{"formula": "Ti2Nb2CN3", "sg": "Pmmm, #47", "xc": "PET-OMAD-S (machine-learned potential)", "bulk modulus B_0 [GPa]": 277}
{"formula": "Ba2YNbO6", "sg": "Fm-3m", "xc": "DFT-r2SCAN", "bulk modulus B_0 [GPa]": 148}
{"formula": "PbSi5C5Sn", "sg": "P3m1", "xc": "MACE-MPA-0 (machine-learned potential)", "bulk modulus B_0 [GPa]": 92}
{"formula": "InGa2P2As", "sg": "I-4m2, #119", "xc": "DFT-PBEsol", "bulk modulus B_0 [GPa]": 73}
{"formula": "Ni3Cd3S4", "sg": "Pm, #6", "xc": "PET-OMat-S (machine-learned potential)", "bulk modulus B_0 [GPa]": 51}
{"formula": "TiIrO4", "sg": "Cmmm", "xc": "MACE-MPA-0 (machine-learned potential)", "bulk modulus B_0 [GPa]": 207}
{"formula": "MgCdHg8Se10", "sg": "P3m1", "xc": "MACE-MPA-0 (machine-learned potential)", "bulk modulus B_0 [GPa]": 40}
{"formula": "hexagonal InN", "xc": "PW91", "bulk modulus B_0 [GPa]": 115, "expt.": "bulk modulus = 126 GPa (wurtzite)"}
{"formula": "InGaAlP3", "sg": "P3m1", "xc": "PET-OMat-S (machine-learned potential)", "bulk modulus B_0 [GPa]": 71}
{"formula": "TlNbO4", "sg": "Cmmm, #65", "xc": "DFT-PBEsol", "bulk modulus B_0 [GPa]": 155}
{"formula": "ZrTiO4", "sg": "P-3m1", "xc": "PBE+D3(BJ)", "bulk modulus B_0 [GPa]": 71, "expt.": "ZrTiO4 (columbite-type (alpha-PbO2), disordered cations, Pbcn): bulk modulus = 144 GPa (ceramic, 300 K, high-pressure x-ray diffraction)"}
{"formula": "B1 HfN", "xc": "DFT-PBEsol", "bulk modulus B_0 [GPa]": 294, "expt.": "bulk modulus = 306 GPa (rock salt)"}
{"formula": "TiSiTaC3", "sg": "C2221", "xc": "PET-OMAD-S (machine-learned potential)", "bulk modulus B_0 [GPa]": 193}
{"formula": "zinc-blende GaP", "case": "at 4 GPa", "xc": "DFT-PBE", "bulk modulus B_0 [GPa]": 94, "expt.": "GaP (F-43m) at ambient pressure: bulk modulus = 88.8 GPa"}
{"formula": "TaSi3C4", "sg": "P3m1, #156", "xc": "MACE-MPA-0 (machine-learned potential)", "bulk modulus B_0 [GPa]": 193}
{"formula": "ordered Sn0.375Si0.125Ge0.5", "sg": "P-43m, #215", "xc": "PET-MAD-S 1.6 (machine-learned potential)", "bulk modulus B_0 [GPa]": 55}